DFT results

According to OFR2, Al5GaSn (P4/mmm) (at the lattice parameters of Mg5GaSn) has an electronic density of states near the Fermi level (within about 0.2 eV) of 0.456 states/eV per atom. At the SOGGA11 level, W4SSe7 (P3m1) shows an electronic density of states near the Fermi level (within about 0.4 eV) of 0.477 states/eV per atom. At the r2SCAN-L level, Rb3NbSe4 (I-43m) shows a hole eff. mass (directional harmonic avg.) of 1.332 m_e. According to DFT (LDA), TiTaW2 (Pmmm) has a cell volume per atom of 15.7 Å3/atom. According to PET-OMat-S (machine-learned potential), CaFe2Si2 (I4/mmm) (ε_[100] = +2%, uniaxial) has a cell volume per atom of 15.5 Å3/atom. According to optB88-vdW, TiIrGe (P-6m2) has an electronic density of states near the Fermi level (within about 0.2 eV) of 0.694 states/eV per atom and a ⟨v_F⟩ of 4.085 10⁵ m/s. According to PET-OMAD-S (machine-learned potential), cubic CdO2 (Pa-3) ((110) plane strained biaxially by -3.6%, remaining dimensions unchanged) has an energy relative to the unstrained structure of 28.32 meV per atom and a ⟨σ_∥⟩ (tension positive) of -10.92 GPa. At the DFT-PBEsol level, Ta2VMoC4 (R3m) shows a cell volume per atom of 10.2 Å3/atom. At the r2SCAN+D3(BJ) level, ZrTaSe4 (C2/m) shows an electronic density of states near the Fermi level (within about 0.4 eV) of 0.361 states/eV per atom and a maximum zone-centre vibrational frequency of the computational cell of 285.0 cm⁻¹. According to PET-MAD-S 1.6 (machine-learned potential), Sr2AuP (Fm-3m) has a B_0 of 47 GPa. At the DFT-PBEsol level, Ag5PdSn2 (I4/mmm) shows a formation enthalpy of -0.10 eV per atom. Measurements on PbHfO3 (Pbam) find a volume of 14.10 Å³/atom (100 K, diffraction). According to hybrid DFT (HSE06), PbHfO3 (R-3) (remark: doubtful: it relaxed to a cell whose proportions differ from the given one's by over 8%) has a cell volume per atom of 19.6 Å3/atom. Experimentally, Mg0.5Zn0.5O (alloy) has a band gap of 4.5 eV (film, metastable solid solution). At the r2SCAN+D3(BJ) level, MgZnO2 (P3m1) (+1.5% uniaxial strain along [0001]) shows a calculated band gap E_g of 2.28 eV. According to SOGGA, LuPd (P21/m) has an electronic density of states near the Fermi level (within about 0.4 eV) of 0.579 states/eV per atom. According to DFT-PBEsol, ScTi5 (P-62m) has a softest optical mode frequency at q = 0 (negative if unstable) of 139.3 cm⁻¹. According to EAM (force field), Co3Ag2Cu (C2/m) has a softest optical mode frequency at q = 0 (negative if unstable) of 84.83 cm⁻¹.